Computed values

GGA-PBEsol predicts that indium nickel fluoride (InNiF6) [R-3] (ferromagnetic configuration) has a lattice parameter along the a axis of 5.056 Å, a lattice parameter c of 13.63 Å, a ρ of 4.745 g/cm^3 and a mean nearest-neighbour (NN) spacing of 1.891 Å. TM predicts that C11b Cr2Al [I4/mmm] (uniaxial ε_[001] = +1.5%, ε⊥ = 0) has a near-Fermi-level density of states (DOS, window half-width ≈ 0.2 eV) of 0.832 states/eV per atom, an average band velocity magnitude at EF of 2.837 10⁵ m/s, a strain energy Es of 2.561 meV per atom and a σ_uniaxial (tensile > 0) of 4.458 GPa. HSE predicts that Ge4Sb2S7 [R-3m] (ε_[1-100] = -2%, uniaxial) has a computed E_gap of 0.52 eV. PBEsol+DMFT gives MnGa4 [Im-3m] (-1% biaxial strain in the (110) plane) (remark: not the ground state) a computed E_gap of 0.00 eV. In the lab, unstrained MnGa4 (Im-3m) shows a band gap of 0 eV (a metal, no gap). GGA-PBEsol gives uranium gold antimonide (UAuSb2) [P4/nmm] (remark: not the ground state) a V/N of 22.8 Å³/atom. GGA-PBEsol predicts that cadmium mercury zinc telluride (Cd3Hg2ZnTe6) [Cm] (-3% isotropic strain within the (001) plane) has a strain energy Es of 13.75 meV per atom and a mean in-plane stress (negative in compression) of -2.145 GPa. PET-OMAD-S (machine-learned potential) predicts that intermetallic Hg4Ag3 [I4/mmm] has a lowest ω_opt(Γ) (< 0 if imaginary) of 10.53 cm^-1. GGA-PBEsol predicts that intermetallic Y3Ru2Zn4 [C2/m] (+3% isotropic strain within the (001) plane) has a computed E_gap of 0.00 eV. SCAN predicts that zirconium cobalt platinum germanide (Zr4CoPt3Ge4) [Pm] (remark: doubtful: it includes the strain energy of another functional's geometry) has a formation enthalpy of -1.11 eV atom⁻¹. DFT-LDA gives V2SiP2S2 [P-6m2] a computed E_gap of 0.00 eV. OFR2 predicts that BaMoAsO6 [P-31m] has a computed E_gap of 0.00 eV. GGA-PBEsol gives yttria (Y2O3) [R-3c] a V/N of 14.3 Å³/atom. In the lab, Y2O3 (Ia-3) shows a volume of 15.07 Å³/atom (298 K, diffraction).